Simulation summary

Q: What does optB88-vdW give for TiMoSi2 [Pmm2] (+0.75% biaxial strain in the (001) plane)?
A: The calculated bandgap is 0.00 eV.

Q: What does LDA (VWN) give for monoclinic Fe<sub>2</sub>CoCu [P2/m, No. 10] ((001) biaxial strain, ε = +3.6%)?
A: The mean density of states in a window of roughly ±0.2 eV centred on E<sub>F</sub> is 1.034 states/eV per atom, the average Fermi velocity is 2.566 10⁵ m/s, the spin polarization ratio near the Fermi energy is -61.65 % and the largest local spin magnetic moment μ<sub>spin</sub> is 2.579 μ_B.

Q: What does DFT (PBE) give for monoclinic Sn<sub>2</sub>GeSi<sub>3</sub>N<sub>8</sub> [Pm, No. 6] ((010) biaxial strain, ε = -3%)?
A: The a is 7.831 Å, the lattice parameter b is 3.152 Å, the lattice constant c is 7.835 Å, the mass per unit volume is 4.925 g/cm³, the average nearest-neighbor distance ⟨d<sub>NN</sub>⟩ is 1.784 Å and the d<sub>min</sub>(N–first shell) is 1.702 Å.

Q: What does WC give for TiSiC2 [P3m1] (remark: doubtful: it includes the strain energy of another functional's geometry)?
A: The formation energy is -0.18 eV/atom.

Task: estimate the PET-OMat-S (machine-learned potential) result for tetragonal Na<sub>2</sub>NiCl<sub>4</sub> [I4<sub>1</sub>/amd, No. 141].
Answer: formation energy -1.37 eV/atom

Task: estimate the DFT (PBE) result for cubic perovskite AlBiO3 [Pm-3m].
Answer: cell volume per atom 10.9 Å³/atom

Q: What does MACE-MPA-0 (machine-learned potential) give for monoclinic In<sub>2</sub>GaAlO<sub>6</sub> [Cm, No. 8] (under +1.12% shear between [100] and [010])?
A: The strain-induced change in total energy is 0.301 meV atom⁻¹ and the shear component of the stress tensor is 0.687 GPa.

Task: estimate the DFT (PBE) result for hexagonal Mn<sub>6</sub>InSn [P-6m2, No. 187] (remark: not the ground state).
Answer: formation energy 0.20 eV/atom

Q: What does DFT (PBE) give for monoclinic CsLuS<sub>2</sub>O<sub>8</sub> [C2/m, No. 12] ((100) biaxial strain, ε = +0.5%)?
A: The a is 9.369 Å, the lattice parameter b is 5.444 Å, the lattice constant c is 8.852 Å, the mass per unit volume is 3.678 g/cm³, the average nearest-neighbor distance ⟨d<sub>NN</sub>⟩ is 1.691 Å and the d<sub>min</sub>(Cs–first shell) is 3.324 Å.

Task: estimate the DFT (PBEsol) result for Sr2BiNbO6 [Pmm2] (at 4 GPa).
Answer: electron effective mass m* 1.54 m_e

Q: What does DFT (PBE) give for monoclinic PdIr<sub>3</sub>Ge<sub>4</sub> [Pm, No. 6]?
A: The cell volume per atom is 16.1 Å³/atom.

Task: estimate the PET-OMat-S (machine-learned potential) result for orthorhombic InGaAsSb [Pmm2, No. 25].
Answer: softest optical mode frequency at q = 0 (negative if unstable) 49.40 cm^-1

Task: estimate the DFT (r2SCAN) result for monoclinic In<sub>2</sub>GeSiO<sub>7</sub> [Cm, No. 8] ((100) biaxial strain, ε = -1.5%).
Answer: cell volume per atom 12.3 Å³/atom

Task: estimate the rSCAN result for rhombohedral PbSnSTe [R3m, No. 160] ((0001) biaxial strain, ε = -1.5%) (remark: doubtful: the gap is so narrow that the bands may be crossed or inverted).
Answer: calculated E<sub>g</sub>^dir 0.228 eV

Task: estimate the DFT (PBE) result for tetragonal Cu<sub>6</sub>PdSn [P4/mmm, No. 123].
Answer: formation energy -0.03 eV/atom

Task: estimate the DFT (r2SCAN) result for monoclinic Ge<sub>7</sub>Se<sub>6</sub>Te [C2/m, No. 12].
Answer: calculated bandgap 0.00 eV

Q: What does PET-OMAD-S (machine-learned potential) give for an ultrathin sheet of GaSe (uniaxially strained by +1.5% along a shortest lattice vector, transverse dimensions unchanged)?
A: The strain-induced change in total energy is 1.407 meV atom⁻¹ and the uniaxial stress (tension positive) is 0.982 N/m.

Task: estimate the DFT (r2SCAN) result for monoclinic CaVAsO<sub>6</sub> [Cm, No. 8] ((001) in-plane biaxial strain of +1%, no out-of-plane cell relaxation).
Answer: calculated E<sub>g</sub>^dir 2.593 eV

Q: What does MACE-MPA-0 (machine-learned potential) give for monoclinic GaAlSb<sub>2</sub> [Cm, No. 8] (remark: without LO-TO splitting)?
A: The highest Γ-point phonon frequency is 285 cm^-1.

Task: estimate the DFT (PBE) result for orthorhombic PtPdNiSi [Pmc2<sub>1</sub>, No. 26].
Answer: mean density of states in a window of roughly ±0.2 eV centred on E<sub>F</sub> 0.550 states/eV per atom

Task: estimate the SevenNet-0+D3(BJ) (machine-learned potential) result for trigonal InGa<sub>3</sub>Te<sub>2</sub>Se<sub>2</sub> [P3m1, No. 156] ((0001) in-plane biaxial strain of -2.4%, no out-of-plane cell relaxation).
Answer: strain-induced change in total energy 8.598 meV atom⁻¹ and mean in-plane normal stress in the tension-positive convention -2.147 GPa

Task: estimate the DFT (PBE) result for an ultrathin sheet of GeS.
Answer: softest optical mode frequency at q = 0 (negative if unstable) 86.22 cm^-1

Q: What does DFT (LDA) give for CsCl-type LaZn?
A: The mean density of states in a window of roughly ±0.2 eV centred on E<sub>F</sub> is 0.949 states/eV per atom and the average Fermi velocity is 4.714 10⁵ m/s.

Q: What does MACE-MPA-0 (machine-learned potential) give for HfTi3Si4 [Pm] (+2.4% uniaxial strain along [001])?
A: The strain-induced change in total energy is 3.875 meV atom⁻¹ and the uniaxial stress (tension positive) is 3.395 GPa.

Experiment gives Li (Fm-3m) a volume of 21.35 Å³/atom (diffraction).
Task: estimate the DFT (PBE) result for face-centered cubic Li.
Answer: cell volume per atom 20.2 Å³/atom

Task: estimate the PET-MAD-S 1.6 (machine-learned potential) result for monoclinic InAl<sub>3</sub>P<sub>4</sub> [Pm, No. 6] (at p = 1.5 GPa).
Answer: cell volume per atom 21.3 Å³/atom

Task: estimate the DFT (r2SCAN) result for trigonal InGaAs<sub>2</sub> [P3m1, No. 156].
Answer: bulk modulus B<sub>0</sub> 63 GPa

Task: estimate the DFT (PBE) result for cubic MgAg<sub>4</sub>Sn [F-43m, No. 216].
Answer: calculated bandgap 0.00 eV

Q: What does EAM (force field) give for Ni3CuAl4 [P4/mmm] (+1.5% uniaxial strain along [001])?
A: The cell volume per atom is 13.5 Å³/atom.

Task: estimate the DFT (PBE) result for monoclinic SnSi<sub>3</sub>CGe<sub>3</sub> [Cm, No. 8] ((001) biaxial strain, ε = -1.5%).
Answer: calculated bandgap 0.21 eV

Q: What does DFT (PBEsol) give for monoclinic Cd<sub>3</sub>TeO<sub>6</sub> [P2<sub>1</sub>/c, No. 14] ((010) biaxial strain, ε = +3%)?
A: The cell volume per atom is 13.0 Å³/atom.

Q: What does r2SCAN+D3(BJ) give for monoclinic WMo<sub>3</sub>S<sub>8</sub> [Pm, No. 6]?
A: The ⟨d⟩ from the S site to its 3 NNs is 2.431 Å.